DFT results

* Lu2HfO5 (space group Cmcm): r2SCAN meta-GGA V/N 14.9 Å3/atom
* Hf₂SnO₆ (space group Pbcn): r2SCAN meta-GGA V/N 12.1 Å3/atom
* SbBrF₂ (space group P2₁/c): r²SCAN+D4 V/N 21.8 Å3/atom
* MgVS2 (space group R-3m): r²SCAN+rVV10 V/N 16.7 Å3/atom
* HfTi₅O₁₂ (space group Cmmm): HSE06 hybrid DFT V/N 10.7 Å3/atom
* monoclinic CoGe (space group C2/m): GGA-PBEsol V/N 12.8 Å3/atom
* Y2Tc3Ru (space group P63/mmc): r2SCAN meta-GGA V/N 18.1 Å3/atom
* Bi2RuTe4 (space group R-3m): r²SCAN+rVV10 V/N 29.8 Å3/atom
* Al₄Si (space group I4/m): r2SCAN meta-GGA V/N 15.4 Å3/atom
* ThIrSb₃ (space group Pbcm): r2SCAN meta-GGA V/N 25.1 Å3/atom
* bismuth orthovanadate (space group P2₁/c): r2SCAN meta-GGA V/N 12.4 Å3/atom; vs measured: BiVO4 (Pbcn): volume = 13.46 Å³/atom (diffraction)
* YZr₂N₃ (space group P4/nmm): r2SCAN meta-GGA V/N 12.8 Å3/atom
* Ba3SrGa3Al3O12Te (space group R3): r2SCAN meta-GGA V/N 19.6 Å3/atom
* Y₄Sc₇ZrO₁₆ (space group Pm): r2SCAN meta-GGA V/N 12.0 Å3/atom
* Ag₃Sn₄ (space group R3̄m): r2SCAN meta-GGA V/N 24.1 Å3/atom
* RbNa₂Sc(PO₄)₂ (space group P3̄m1): r2SCAN meta-GGA V/N 13.0 Å3/atom